Calculated properties

Within WC, TaFe₆In in P4/mmm is found to have a net magnetization of 1.46 μB/atom. VAu₄ in C2/m (+2.4% shear strain between [010] and [100]) was studied in HSE06, where its net magnetization equals 0.00 μB/atom. In the lab, unstrained VAu4 (I4/m) shows a saturation moment per atom of 0.2 μB (approximate, one of several experimental values). Within B3PW91, CaFeOTe in P21/m (+2% biaxial strain in the (001) plane, other dimensions held) is found to have a net magnetization of 0.00 μB/atom. Within r2SCAN, NiGaSi₂O₆ in R3 (R3 order with 100% unlike pairs) is found to have a net magnetization of 0.11 μB/atom. Ti5Co4Pt in P4/mmm was studied in PBEsol, where its net magnetization equals 0.23 μB/atom. Within LDA, ZrVS₄ in P3̄m1 is found to have a net magnetization of 0.16 μB/atom. Within HISS, Mn₄Ni₅ in I4/mmm (remark: not the ground state) is found to have a net magnetization of 2.09 μB/atom. Within HISS, MnBiO₃ in Pm3̄m is found to have a net magnetization of 0.80 μB/atom. In experiments on MnBiO3 (phase not stated), the saturation moment per atom is 0.72 μB (polycrystal, bulk). Within PBEsol, AgMnSe2 in R3m is found to have a net magnetization of 0.95 μB/atom. hexagonal CsVCl3 in P63/mmc was studied in PBEsol+SOC, where its net magnetization equals 0.60 μB/atom. MnFe2Al in F-43m was studied in r2SCAN+SOC (remark: not the ground state), where its net magnetization equals 2.02 μB/atom. Experimentally, MnFe2Al (Fm-3m) has a saturation moment per atom of 0.33 μB (spontaneous magnetisation). Within r2SCAN, Mn3Co4Pb in P4/mmm (on the lattice of Mn3Co4Ge) is found to have a net magnetization of 1.64 μB/atom. Ca₂FeO₃Cl in P4/nmm was studied in rev-vdW-DF2, where its net magnetization equals 0.59 μB/atom. VMnIrRh in Pmmm (+4.5% biaxial strain in the (001) plane) was studied in LDA, where its net magnetization equals 0.32 μB/atom. Within r2SCAN+D3(BJ), VNb₂Pt₂S₁₀ in P3̄m1 is found to have a net magnetization of 0.07 μB/atom. V₂SnPt₂S₁₀ in Cm was studied in rVV10, where its net magnetization equals 0.14 μB/atom. W₂V₂STe₇ in P3m1 (+1% biaxial strain in the (0001) plane) was studied in rev-vdW-DF2, where its net magnetization equals 0.15 μB/atom. Mn₂V₃GaS₈ in R3̄m was studied in PBEsol (remark: not the ground state), where its net magnetization equals 1.09 μB/atom. Within AM05, CoNi₄Ru₂Al₄ in P3m1 is found to have a net magnetization of 0.07 μB/atom. Within EV93, B20 manganese silicide in P2₁3 is found to have a net magnetization of 0.50 μB/atom. As measured, it has a saturation moment per atom of 0.2 μB (B20, spontaneous moment per Mn; helimagnetic in zero field). Within rev-vdW-DF2+U, ZnNiO₂ in R3m (spins up-up-down-down) is found to have a net magnetization of 0.00 μB/atom. TiCo₂Sn in P4/mmm (+1% biaxial strain in the (001) plane, other dimensions held) was studied in PBEsol, where its net magnetization equals 0.38 μB/atom. As measured, unstrained TiCo2Sn (L2_1 Heusler, Fm-3m) has a saturation moment per atom of 0.5 μB. Within r2SCAN, CuHgF5 in C2/m is found to have a net magnetization of 0.23 μB/atom. CuMoF₆ in P3 was studied in N12 (remark: doubtful), where its net magnetization equals 0.04 μB/atom.